Calculated properties

With HSE06, we obtain for MgMn2Zn3S2Se4 (#8) (fixed MgZn3Cd2S2Se4 cell) a theoretical band gap of 2.1 eV.
Calculations on BaPdAgGa (R3m) with r2SCAN+SOC yield a theoretical band gap of 0.0 eV.
When unstrained RuAl2 (Fddd) is measured, the band gap is 0.3 eV (polycrystal, 95% dense, Arrhenius fit of resistivity above 500 K). With r²SCAN, we obtain for intermetallic RuAl2 (#139) (+1.5% biaxial strain parallel to (100), zero out-of-plane strain) a theoretical band gap of 0.0 eV.
Calculations on C14H14N4O4 (P-1) (+1.5% biaxial strain in the (001) plane) with rVV10 yield a theoretical band gap of 1.6 eV.
In experiments on Li3GaN2 (Ia-3), the optical gap is 4.15 eV (Li3AlN2 type, 298 K, optical absorbance and photoacoustic). Calculations on Li3GaN2 (Ia-3) with SG4 yield a theoretical band gap of 2.5 eV.
Calculations on MnSbS2Br (C2/m) (-3% biaxial strain in the (001) plane) with WC yield a theoretical band gap of 0.6 eV.
With GW (G0W0@HSE06), we obtain for Ga2Si2Se7 (#12) a theoretical band gap of 1.0 eV.
With r²SCAN, we obtain for V5Rh6Ni (Immm) (-3% uniaxial strain along [100], other dimensions held) a theoretical band gap of 0.0 eV.
Calculations on scandium antimonide (ScSb2) (#129) with HSE06 yield a theoretical band gap of 0.0 eV.
With LDA, we obtain for indium vanadium oxide (In3VO7) (#160) ((0001) biaxial strain, ε = +2%) a theoretical band gap of 2.3 eV.
With PBEsol+DMFT, we obtain for calcium palladium oxide (CaPdO3) (#194) (external pressure of 8 GPa) a theoretical band gap of 2.4 eV.
With PBEsol, we obtain for Ta3Nb4C2N5 (#160) (external pressure of 4 GPa) a theoretical band gap of 0.0 eV.